ZnIn4Al2SiP8 (P2, #3) by derived from HSE06, and from the study of doping limits (r2SCAN+rVV10, against HSE06's band edges) => separation of the n-type and p-type Fermi-level pinning energies 0.70 eV
Ho2ScOs7B2 (R3m, #160), (10-14)-oriented surface by r²SCAN => surface energy γ 2.31 J/m2
double perovskite Sr2MgMoO6 (I4/m, #87) by HSE06 => calculated direct band gap 3.56 eV, bandgap calculated with spin–orbit coupling (SOC) 3.54 eV [observed: band gap 2.7 eV (powder, diffuse reflectance)]
BaCd2O3 (Immm, #71), (010)-oriented surface by r²SCAN => ionization energy 4.55 eV
TaCr2 (Fd-3m), (211) surface, no spin by r²SCAN => surface energy γ 3.64 J/m2
Cs2Sr3Ti4O11F2 (Fmm2), (100) surface by r2SCAN+rVV10 => ionization energy 2.61 eV
LaB3O6 (C2/c, #15) by HSE06 => calculated band gap 7.41 eV
Ti5NiCd2 (P4mm, #99) by r²SCAN => net spin moment 0.00 μ_B/atom
CsTi12B6O6N6 (P-62m) by r2SCAN+rVV10 => area-weighted mean surface energy from the Wulff construction 0.91 J/m2, fractional area of the dominant set of symmetry-equivalent faces on the Wulff polyhedron 67 %, flatness of the equilibrium crystal habit 4.29, elongation of the Wulff polyhedron 1, equilibrium morphology sphericity 0.66, formation energy of a 5 nm nanoparticle -1.984 eV/atom
alpha-LiGaO2 (R-3m) by r2SCAN+rVV10 => calculated density 5.18 g/cm³, energy relative to competing phases 18 meV atom⁻¹, cohesive energy Ec 4.82 eV/atom [observed: LiGaO2 (orthorhombic, class 2mm, Pna21): density 4.19 g/cm³]
ZnZrO3 (R-3, #148), (10-17)-oriented surface by r²SCAN => surface energy γ 0.79 J/m2
SrLa3Al4O12 (P4/mmm, #123) by r²SCAN => energy relative to competing phases 20 meV atom⁻¹, electronic density of states at the Fermi level N(EF) 0.43 per eV per atom
Al3Cr4TiO12 (R-3, #148) by r²SCAN => ΔHf -2.81 eV/atom
AsP3S6 (P2_1/m, #11) by HSE06+D3 => calculated direct band gap 2.95 eV, bandgap calculated with spin–orbit coupling (SOC) 2.83 eV, calculated density 2.69 g/cm³, energy relative to competing phases 21 meV atom⁻¹
KNbTeO6 (Ima2) by HSE06 => V/N 15.1 Å³ per atom
OsSi (Pm-3m) by r²SCAN => calculated density 14.33 g/cm³, cohesive energy Ec 6.70 eV/atom, electronic density of states at the Fermi level N(EF) 0.131 per eV per atom [observed: density 13.98 g/cm³ (CsCl type)]
TiAu (Cmcm) by r²SCAN => calculated density 11.76 g/cm³, energy relative to competing phases 92 meV atom⁻¹, cohesive energy Ec 4.44 eV/atom, electronic density of states at the Fermi level N(EF) 0.74 per eV per atom
Ca2AuC8 (C2/m, #12) by r²SCAN => shear modulus G 67 GPa, E-modulus 164 GPa
HgScInSnS6 (P2/c, #13) by r2SCAN+rVV10 => calculated density 4.78 g/cm³, energy relative to competing phases 39 meV atom⁻¹, cohesive energy Ec 3.88 eV/atom
Cu12Al13SiO27F (Pm, #6) by r2SCAN+U+rVV10 => interlayer slip barrier per unit area 1.81 meV Å⁻², interlayer sliding barrier (at the harder gap if there are two) 1.81 meV Å⁻²
Y2BiInS6 (Ibca, #73) by r²SCAN => bulk modulus 65 GPa
RaBa3O4 (Pm-3m, #221), (100)-oriented surface by r²SCAN => surface energy γ 0.37 J/m2
SrLu2HfS6 (C2/m, #12) by r2SCAN+rVV10 => bulk modulus 41 GPa
ZrIr2Pd2 (Cmmm) by r²SCAN (remark: with spin-orbit coupling) => energy relative to competing phases 32 meV atom⁻¹
Ca5Pd2As (I4/mcm, #140) by r²SCAN => V/N 26.2 Å³ per atom
Ba4Bi3 (I-43d, #220) by r2SCAN+rVV10 => net spin moment 0.00 μ_B/atom
Cs2CrO4 (C2/m, #12) by r2SCAN+U => calculated direct band gap 3.51 eV, bandgap calculated with spin–orbit coupling (SOC) 3.45 eV
LiSrLa3ZnSb2O12 (Pc, #7) by r²SCAN => bulk modulus 123 GPa
Mn3Fe2Si3 (P63/mcm) by r²SCAN => V/N 12.2 Å³ per atom
Gd(OH)Se (P2_1/m, #11) by r²SCAN => net spin moment 0.00 μ_B/atom
TiPt5Si (Cm) by r²SCAN => shear modulus G 55 GPa, E-modulus 151 GPa
C14 FeBe2 (P6_3/mmc, #194) by r²SCAN => V/N 8.6 Å³ per atom [observed: volume 8.84 Å³/atom (diffraction)]